formula	space group	system	theory	remark	result	lab value
monoclinic PtPd$_{3}$Sr$_{4}$As$_{4}$	C2	-	optB88-vdW	doubtful: it includes the strain energy of another functional's geometry	formation energy from the elements -1.00 eV atom⁻¹	-
AlNbO4	Cmmm	-	r2SCAN+D3(BJ)	-	formation energy from the elements -3.04 eV atom⁻¹	-
rhombohedral Mg$_{3}$CdSe$_{4}$	R-3m	-	DFT-LDA	-	calculated energy band gap 0.79 eV	-
tetragonal In$_{2}$Ni$_{4}$Ti$_{4}$SbAs	I-4	-	HSE06 hybrid DFT	-	atomic volume 16.4 Å³ per atom	-
CsRb2KS2	P-4m2	-	r2SCAN meta-GGA	-	ε$_{s}$ 6.2	-
tetragonal ZnNb$_{2}$Sc	P4/mmm	-	r2SCAN meta-GGA	-	minimum optical phonon frequency ω$_{min}$ at the Γ point (imaginary modes negative) 140.1 cm⁻¹	-
trigonal Pt$_{3}$TiS$_{8}$	P-3m1	-	rVV10	-	G$_{Hill}$ 31.11 GPa; E$_{VRH}$ 77.15 GPa; C$_{11}$ 168.9 GPa; C$_{12}$ 51.11 GPa; C$_{13}$ 26.03 GPa; C$_{33}$ 35.40 GPa	-
monoclinic BiAg$_{3}$S$_{2}$Te$_{2}$	C2	-	DFT (PBEsol)	-	calculated energy band gap 0.00 eV	-
trigonal Pb$_{2}$SeTe	P3m1	at 0.5 GPa	HISS	-	calculated energy band gap 1.34 eV	PbSe0.5Te0.5 (alloy, Fm-3m) at ambient pressure: band gap = 0.3 eV (300 K, optical gap)
cubic AlIrMo$_{6}$	Pm-3	-	HSE06 hybrid DFT	-	formation energy from the elements -0.15 eV atom⁻¹	-
LaAuZnAl2	I-4m2	-	r2SCAN+D4	-	electronic DOS in a window of about ±0.2 eV centered on the Fermi energy 0.369 states/eV per atom	-
ScPt5Al2	I4/mmm	-	r2SCAN meta-GGA	-	calculated energy band gap 0.00 eV	-
monoclinic Nb$_{2}$Sc$_{5}$O$_{12}$	C2/m	-	DFT (PBEsol)	-	atomic volume 11.4 Å³ per atom	-
rhombohedral InGaKCsCl$_{6}$	R3	-	PET-MAD-S 1.6 (machine-learned potential)	-	bulk modulus 18 GPa	-
Ba2RuInO6	Fm-3m	+1% biaxial strain in the (111) plane	HSE06 hybrid DFT	not the ground state	largest on-site spin moment 1.835 μB; strain energy 2.497 meV atom⁻¹; half-trace of the in-plane stress tensor (compression negative) 2.881 GPa	-
RbKCaSnO4	P2/m	+1.5% biaxial strain in the (001) plane	r2SCAN meta-GGA	-	unit cell dimension a 5.960 Å; b 3.395 Å; lattice parameter c 6.483 Å; ρ 4.598 g/cm^3; average nearest-neighbour interatomic distance 2.314 Å; minimum first-shell distance around Rb 2.863 Å	-